[HSE06@PBE] InS, sheet, on the lattice of InSe: CBM depth below vacuum = 5.0 eV
[r²SCAN] Sn3Si3N8 [No. 6], +2.4% biaxial strain in the (010) plane, other dimensions held: average distance from each atom to its closest neighbor = 1.835 angstrom, shortest N nearest-neighbour distance = 1.736 angstrom, maximum distance from N to its first-shell neighbors = 2.026 angstrom
[DFT-LDA] Co4Ni3Cu [Pmmm]: net magnetization = 1.0 μ_B/atom
[GGA-PBEsol] HgBaS2 [No. 166]: elastic stiffness constant C33 = 66.60 GPa, elastic stiffness constant C44 = 1.10 GPa
[PBEsol+D3] orthorhombic sodium hydroxide: V/N = 10 Å^3/atom; vs measured: NaOH (P21/m): volume = 10.98 Å³/atom (diffraction)
[r²SCAN] Ni2CoPtGe2Si2 [No. 6], -1.5% biaxial strain in the (010) plane, other dimensions held: electronic DOS in a window of about ±0.2 eV centered on the Fermi energy = 0.267 states/eV per atom
[GGA-PBEsol] CuAl [No. 166], on the lattice of NiCu: electronic DOS in a window of about ±0.2 eV centered on the Fermi energy = 0.304 states/eV per atom, Fermi-surface average of vF = 7.227 10⁵ m/s
[PET-MAD-S 1.6 (machine-learned potential)] Ti2CN [No. 123], +0.8% uniaxial strain along [100]: V/N = 10 Å^3/atom
[r²SCAN] Mo3Ti2HfN6 [No. 156], -0.8% biaxial strain in the (0001) plane: cell parameter a = 2.886 angstrom, cell length c = 16.80 angstrom, mass per unit volume = 8.852 g/cc, average distance from each atom to its closest neighbor = 2.158 angstrom, shortest Ti nearest-neighbour distance = 2.105 angstrom, maximum distance from Ti to its first-shell neighbors = 2.137 angstrom
[GGA-PBE] ScB3N4 [No. 215], on the lattice of AlB3N4: calculated direct gap Eg,dir = 3.640 eV
[MACE-MPA-0 (machine-learned potential)] L12 Ru3Nb, at 2.5 GPa: lowest Γ-point phonon frequency excluding acoustic modes (imaginary reported as negative) = 71.82 cm⁻¹
[GGA-PBEsol] NbFePb2O6 [No. 123], +1.5% biaxial strain in the (100) plane: V/N = 13 Å^3/atom
[GGA-PBEsol] Pt5Ca [No. 191], +2% biaxial strain in the (11-20) plane, other dimensions held: electronic DOS in a window of about ±0.2 eV centered on the Fermi energy = 0.623 states/eV per atom, strain energy per atom = 19.82 meV per atom, average of the two in-plane principal stresses (tension taken as positive) = 8.471 GPa
[r²SCAN] ZrTi3Si4 [Pm], -1% biaxial strain in the (001) plane: maximum distance from Ti to its first-shell neighbors = 2.857 angstrom, strain perpendicular to the (001) plane = 0.870 %
[DFT-LDA] ReSeTe [No. 6]: electronic DOS in a window of about ±0.4 eV centered on the Fermi energy = 0.444 states/eV per atom
[TPSS] ScAlO3 (scandium aluminate) [No. 160]: hole effective mass (harmonic mean over directions) = 0.997 m_e